DFT results

DFT-PBEsol gives NiYP₂ in I4̄m2, #119 a min. optical phonon freq. at Γ (imag. as negative) of 171.0 1/cm.
PET-MAD-S 1.6 (machine-learned potential) predicts that RaFAt in P4/nmm has an elastic stiffness coefficient c44 of 10.25 GPa, a VRH Poisson's ratio of 0.304, an isotropic aggregate V_P of 2.259 km s⁻¹, a shear sound speed (polycrystalline) of 1.199 km s⁻¹ and a Debye temperature Θ_D from the average sound velocity of 122.0 K.
SevenNet-l3i5 (machine-learned potential) predicts that the (110) surface of HfRuFeGa in F-43m (4.3 Å film) has an E_surf of 1.8 J/m².
DFT (LDA) predicts that Pb₃ZnCa₅ (112̄0) in P6₃/mcm, #193 (9.4 Å film) has a density of electronic states g(E) within roughly 0.2 eV on either side of the Fermi level of 0.731 states/eV per atom.
DFT-HSE06 predicts that titanium on the tin site in velikite (SnHgCu₂S₄) (1 in 4) has a calculated max. energy gap near E_F of 1.216 eV and a calculated HOMO-LUMO energy gap ΔE_HL of 1.216 eV. When undoped SnHgCu2S4 (I-42m) is measured, the band gap is 0.83 eV (powder, UV/Vis/NIR diffuse reflectance).
DFT-r2SCAN gives a neutral molybdenum vacancy defect (next to 2 Mo and 6 Nb) in Mo₅W₂Nb₅ in C2/m, #12 (36-atom cell, from the pure elements) a defect formation energy of 3.6 eV.
mBEEF predicts that a neutral aluminum-on-rhodium antisite defect in AlRhIrMg in F4̄3m, #216 (32-atom cell) has a density of electronic states g(E) within roughly 0.4 eV on either side of the Fermi level of 0.223 states/eV per atom.
DFT-PBEsol predicts that Cu₂KRbH₄ in F4̄3m, #216 has a formation energy from the elements of -0.1 eV/atom.